TlPd₂S₃ [#166]; HSE06; calculated smallest direct band-gap energy E_g,dir 1.67 eV
SbCl₄F [#82]; r2SCAN+rVV10; calculated smallest direct band-gap energy E_g,dir 1.93 eV
Cs₂HfO₃ [#63], temperature: 300; Boltzmann equation in PET-MAD, on a structure that the potential relaxed and DFT didn't; average phonon thermal conductivity at 300 K from Boltzmann transport with an ML potential 1.41 W/m-K; lattice contribution to the thermal conductivity at 300 K, maximum over all directions (Boltzmann transport, machine-learnt potential) 2.68 W/m-K; κ_L along the lowest-κ direction at 300 K (MLIP, BTE) 0.73 W/m-K; max-to-min anisotropy ratio of the phonon thermal conductivity at 300 K from BTE calculations with a machine-learned force field 3.66; orientation-averaged phonon thermal conductivity at 300 K excluding phonon-isotope scattering (BTE with MLIP force constants) 1.41 W/m-K; mean ratio of phonon linewidth to phonon frequency at 300 K from the Boltzmann equation with MLIP force constants 5.0 %
Li₃AuH [#221]; isotropic Eliashberg theory in PBEsol; superconducting transition temperature from isotropic Eliashberg theory 0.4 K
AcTeBr [#129]; r2SCAN; heat of formation -2.14 eV per atom
NaCdF₃ [#161]; r2SCAN+rVV10; volume per atom 13.9 Å^3/atom
KGe₂SiP₃ [#26]; r2SCAN+rVV10; ε(0) 8.9
RbSn₂Cl₅ [#140]; r2SCAN+rVV10; total magnetic moment per atom 0.00 Bohr magnetons per atom
PtTe [#166]; r2SCAN; ρ_ph(300 K) along the most conductive axis 10.80 μΩ-cm; ratio of the largest to the smallest principal resistivity 2.21; phonon contribution to the resistivity at 77 K (Ziman formula, r2SCAN meta-GGA) 2.66 μΩ-cm; r2SCAN relative temperature coefficient of the electron-phonon resistivity, d(ln ρ)/dT, at 300 K 0.347 % per K; τ_Drude (300 K, r2SCAN) 10.8 fs; plasma energy ħω_p (r2SCAN) 5.87 eV
Ti₄RhC₃ [#166]; r2SCAN; volume per atom 11.5 Å^3/atom
PbMgSi₂Se₆ [#43]; r2SCAN+rVV10; total magnetic moment per atom 0.00 Bohr magnetons per atom
CaMg₂Ag [#63], wavelength: 350, thickness: 10; PBEsol, for the best-conducting or the mean polarisation; lowest plasmon energy for the electric field along the most conductive direction or averaged over directions 8.73 eV
NbMoSe₄ [#6]; rev-vdW-DF2; volume per atom 20.9 Å^3/atom
Li7NbO4F4 [Fmm2]; HSE06; calculated bandgap 3.56 eV
B2 thallium chloride; HSE06; calculated bandgap 2.73 eV [expt.: band gap 3.2 eV (single crystal, luminescence excitation spectra)]
ThPa3Co4Sn4 [P-4m2]; r2SCAN; total magnetic moment per atom 0.00 Bohr magnetons per atom